## monoclinic MgCdZnO₃ (space group No. 4), +3% biaxial strain in the (001) plane, other dimensions held
r2SCAN meta-GGA results
harmonic mean of the directional hole effective masses: 0.831 m_e
strain energy Es: 20.42 meV atom⁻¹
mean in-plane normal stress in the tension-positive convention: 7.970 GPa

## hexagonal close-packed Os, at 2.5 GPa
DFT (PBEsol) results
atomic volume: 13.8 Å³/atom
expt.: Os (P63/mmc) at ambient pressure: volume 13.98 Å³/atom (diffraction)

## monoclinic SnSi₅C₆ (space group No. 8), -1.2% biaxial strain in the (001) plane
DFT (PBEsol) results
unit-cell parameter a: 16.25 Å
b: 3.120 Å
c-axis lattice parameter: 5.505 Å
density: 4.164 g/cc
mean nearest-neighbour distance: 1.886 Å
shortest Si–neighbor distance in the first coordination shell: 1.818 Å

## tetragonal Cs₂Sn₂Cl₃I₃ (space group No. 115)
r2SCAN meta-GGA results
average electron effective mass: 0.12 m_e

## trigonal WMoS₂Te₂ (space group No. 156), at 2 GPa
GW (G0W0@PBE) results
calculated band-gap energy: 0.58 eV

## Li2InN (space group Cmcm)
DFT-LDA results
remark: doubtful: it relaxed to a cell whose proportions differ from the given one's by over 8%
ΔHf: -0.46 eV/atom

## rhombohedral NbMoS₂Se₂ (space group No. 160)
MACE-MPA-0 (machine-learned potential) results
remark: doubtful: it includes the strain energy of another functional's geometry
ΔHf: -0.80 eV/atom

## Cd2I3Cl (space group R-3m), -0.8% biaxial strain in the (0001) plane
PBE+D3(BJ) results
unit-cell parameter a: 8.224 Å
c-axis lattice parameter: 20.41 Å
density: 5.342 g/cc
mean nearest-neighbour distance: 2.870 Å
shortest I–neighbor distance in the first coordination shell: 2.961 Å
longest I bond length in the first coordination shell: 2.970 Å

## rhombohedral PbSi₅N₈ (space group No. 166)
MACE-MPA-0+D3(BJ) (machine-learned potential) results
lowest optical phonon frequency at Γ (imaginary shown as negative): 133.8 cm^-1

## HfNbNi6 (space group P-6m2)
MACE-MPA-0 (machine-learned potential) results
Voigt–Reuss–Hill shear modulus: 88.04 GPa
modulus of elasticity (Hill average): 231.0 GPa
elastic stiffness c11: 337.4 GPa
elastic stiffness c12: 149.7 GPa
elastic stiffness c13: 135.9 GPa
elastic stiffness c33: 327.1 GPa

## HgZnSSe (space group R3m), -3.6% uniaxial strain along [0001], other dimensions held
DFT-LDA results
remark: doubtful: the gap is so narrow that the bands may be crossed or inverted
calculated Eg (direct): 0.035 eV

## tetragonal TiTaRuCo (space group No. 99), +1% biaxial strain in the (110) plane
MACE-MPA-0 (machine-learned potential) results
atomic volume: 14.6 Å³/atom

## monoclinic ordered GeS₀.₁₂₅Se₀.₈₇₅ (space group No. 6), +1.2% shear strain between [010] and [100]
rev-vdW-DF2 results
strain energy Es: 0.433 meV atom⁻¹
tangential stress: 0.499 GPa

## monoclinic Ga₆AlN₇ (space group No. 12)
r²SCAN+rVV10 results
remark: doubtful
harmonic mean of the directional hole effective masses: 0.717 m_e

## rhombohedral Na₂HfMoO₆ (space group No. 146), +1% uniaxial strain along [1-100]
DFT (PBEsol) results
⟨ε⊥⟩: -0.260 %

## monoclinic CoFeF₅ (space group No. 14)
r2SCAN meta-GGA results
highest spin moment of any atom: 4.250 μB

## Ga5AlBi6 (space group P3m1)
DFT (PBEsol) results
atomic volume: 31.7 Å³/atom

## wurtzite MgTe, +2.4% uniaxial strain along [0001], other dimensions held
DFT (PBE) results
strain energy Es: 3.356 meV atom⁻¹
σ (uniaxial, tension positive): 1.311 GPa

## hexagonal InAlSn₄As₂ (space group No. 187)
SevenNet-0 (machine-learned potential) results
lowest optical phonon frequency at Γ (imaginary shown as negative): 29.63 cm^-1

## tetragonal Ti₃Cu₂Al₂ (space group No. 107), -1.5% biaxial strain in the (001) plane
MACE-MPA-0 (machine-learned potential) results
strain energy Es: 3.024 meV atom⁻¹
mean in-plane normal stress in the tension-positive convention: -2.148 GPa

## tetragonal Pb₂ZrTiO₆ (space group No. 123)
DFT (PBE) results
remark: without LO-TO splitting
highest phonon wavenumber at q = 0 (without LO–TO splitting): 708 cm^-1

## 413 MAX phase Ti₄AlN₃, -3% uniaxial strain along [0001]
DFT (PBEsol) results
atomic volume: 10.9 Å³/atom
expt.: unstrained Ti4AlN3 (P63/mmc): volume 11.33 Å³/atom (diffraction)

## monoclinic MgSn₅O₆ (space group No. 6), at 2.5 GPa
r²SCAN+D3(BJ) results
unit-cell parameter a: 5.642 Å
b: 3.159 Å
c-axis lattice parameter: 11.59 Å
density: 5.847 g/cc
mean nearest-neighbour distance: 2.064 Å
shortest Mg–neighbor distance in the first coordination shell: 1.932 Å

## antiperovskite Fe₃PdN
DFT (PBEsol) results
unit-cell parameter a: 3.800 Å
density: 8.717 g/cc
mean nearest-neighbour distance: 2.057 Å
expt.: a = 3.866 Å (perovskite-like, M on 1a corner site)